DFT results

TiMo2Si2C5 (R3m) was studied in PET-OMAD-S (machine-learned potential) (remark: without LO-TO splitting), where its top zone-centre optical mode equals 787 1/cm.
orthorhombic Ag1 Lu1 Se3 Sr1 (Cmcm, orthorhombic) was studied in r²SCAN, where its formation energy per atom equals -1.69 eV/atom.
γ-CsPbI3 (Pnma) (-1% biaxial strain in the (001) plane) was studied in r²SCAN, where its average volume per atom equals 46.1 A^3/atom. As measured, unstrained CsPbI3 (Pnma) has a volume of 44.51 Å³/atom (295 K, diffraction).
Within HSE, rhombohedral As1 Sn2 Te1 (R-3m, rhombohedral) is found to have an average volume per atom of 27.2 A^3/atom.
Fe2Rh (Fd-3m) was studied in rSCAN, where its formation energy per atom equals 0.02 eV/atom.
tetragonal Ca1 Cd4 Zn2 (I4/mmm, tetragonal) was studied in HSE, where its lowest optical-branch frequency at the BZ center (negative for an imaginary mode) equals 47.31 1/cm.
monoclinic Hf1 O4 Sn1 (P21/c, monoclinic) was studied in LDA, where its theoretical min. direct gap equals 2.523 eV.
monoclinic Ag10 In1 Sn1 (C2/m, monoclinic) was studied in GGA-PBEsol, where its density of states within about 0.4 eV of the Fermi energy equals 0.274 states/eV per atom, its maximum zone-centre vibrational frequency of the computational cell equals 169.2 1/cm and its alloy formation enthalpy from the Cmmm parent compounds Ag5Sn and Ag5In equals -0.007 meV per atom.